DFT results

formula, symmetry, system, functional, result, observed
Si-II, -, "(0 0 1) facet, 7.2 Å thick", PBEsol, mean distance to the nearest neighbour 2.435 Å; distance between the film's outermost nuclei 6.450 Å; shortest distance between two atoms 2.409 Å, -
Ti2YS4I, P4/mmm, -, PBEsol, formation energy -1.39 eV/atom, -
ZrWC (zirconium tungsten carbide), P3m1, -, PBE, density of states within about 0.2 eV of the Fermi level 0.545 states/eV per atom; mean Fermi velocity 2.122 10⁵ m/s, -
Mg3ZnO4, C2/m, "neutral Mg vacancy (site 1 of 2), 32-atom cell", PBEsol, net spin moment of the cell 1.99 μB; largest spin moment on one atom 0.195 μB, -
intermetallic Y2Zn17, R-3m, -, AM05, formation energy -0.28 eV/atom, "formation enthalpy -533 kJ/mol (298 K, Zn vapour pressure)"
Si2CGe, P3m1, "(11-20) facet, 5.2 Å thick", PBEsol, work function 4.55 eV, -
intermetallic YCo4Ni, Cmmm, -, PBE, net magnetic moment 0.97 μB/atom, -
PbSi2Ge2C5, R3m, -, r2SCAN+rVV10, mean electron effective mass 0.33 m_e, -
WMoO5 (tungsten molybdenum oxide), Amm2, "(0 1 0) facet, 9.3 Å thick", r²SCAN, work function 3.99 eV, -
TiGeO4, Cmmm, "(0 1 0) facet, 13.0 Å thick", PBE, electron affinity 6.38 eV, -
BaAl4, I4/mmm, "(100) surface, 4.5 Å film", PET-OMat-S (machine-learned potential), surface energy 0.74 J/m2, -
InGaSe2 (indium gallium selenide), Cm, "2D form, 2-layer slab", HSE06@PBE, ionization energy 5.91 eV, -
ilmenite SnCdO3, R-3, "(0001) facet, 10.0 Å thick", PBE+D3, electron affinity 4.82 eV, -
anatase-type ZrO2, I41/amd, "(0 0 1) facet, 5.3 Å thick", HSE06@PBE, computed band gap 5.59 eV, bulk ZrO2 (phase not stated): band gap 5.8 eV (indirect)
TaNbW2Se8 (tantalum niobium tungsten selenide), P-6m2, "neutral Ta_i center, 36-atom cell, chemical potentials of the pure elements", PBE+D3(BJ), formation energy 1.19 eV, -
ZrN (zirconium nitride), P63/mmc, "neutral V_Zr center, supercell size: 36 atoms, chemical potential limit: Zr-rich", r²SCAN, formation energy 4.18 eV, -